Calculated properties

1. Cu2MnO8Ti2 (#12): r2SCAN+U bulk modulus 149 GPa
2. AlMoO3 (P21/m): r2SCAN+U bulk modulus 126 GPa
3. C10Cs6K4Pd3Pt2 (#12): DFT (r2SCAN) bulk modulus 35 GPa
4. As2CuO6Zn2 (#55): r2SCAN+U bulk modulus 57 GPa
5. Li2NiO4Sn (#91): r2SCAN+U bulk modulus 121 GPa
6. N3OZr3 (#217): DFT (r2SCAN) bulk modulus 147 GPa
7. NNi3Zn (#194): DFT (r2SCAN) bulk modulus 193 GPa
8. RbNbO3 (R3m), no spin: r2SCAN+rVV10 bulk modulus 108 GPa
9. As2GaGeK (#160): r2SCAN+rVV10 bulk modulus 46 GPa
10. Cs2Ni2O12Se3 (#198): r2SCAN+U bulk modulus 60 GPa
11. Al4Cr (#229): DFT-PBEsol bulk modulus 94 GPa
12. Zr3SeS5 (P31m): r2SCAN+rVV10 bulk modulus 36 GPa
13. Li2AuTaTe4 (P-42m): DFT (r2SCAN) bulk modulus 12 GPa
14. B4Ti (#71): DFT (r2SCAN) bulk modulus 228 GPa
15. AlAsO4 (P-1): DFT (r2SCAN) bulk modulus 242 GPa [measured: AlAsO4 (low-quartz type, P3121): bulk modulus 36 GPa (single crystal, single-crystal X-ray diffraction in diamond-anvil cell)]
16. CuAlTe2 (I-42d): DFT (r2SCAN) bulk modulus 56 GPa
17. K2O5Ta2 (#131): DFT (r2SCAN) bulk modulus 176 GPa
18. Na4Sb3Se8Y (#166): DFT (r2SCAN) bulk modulus 40 GPa
19. Ni4O5Zn (#87): r2SCAN+U bulk modulus 209 GPa
20. N2ScZr (#166): DFT (r2SCAN) bulk modulus 237 GPa
21. Sc2TcCo (Fm-3m): r2SCAN+rVV10 bulk modulus 114 GPa
22. Cs3CuO3 (#2): DFT (r2SCAN) bulk modulus 30 GPa
23. AlCuF7Ga (#2): r2SCAN+D4 bulk modulus 33 GPa
24. AsTeZr (#71): DFT (r2SCAN) bulk modulus 69 GPa
25. AgAs2KSe6Zn2 (#23): DFT (r2SCAN) bulk modulus 29 GPa
26. Fe2Co (P-3m1): DFT (r2SCAN) bulk modulus 198 GPa
27. Gd2O12W3 (#230): DFT (r2SCAN) bulk modulus 30 GPa
28. AsGeO6Pb (#149): r2SCAN+rVV10 bulk modulus 151 GPa
29. ScZrB2N (R3m): DFT (r2SCAN) bulk modulus 222 GPa
30. CoCrO3 (#161): DFT (r2SCAN) bulk modulus 253 GPa
31. AlAs2Ga9Se2SiTe11Zn2 (#1): r2SCAN+rVV10 bulk modulus 32 GPa
32. Heusler Co2GaTa: DFT (r2SCAN) bulk modulus 219 GPa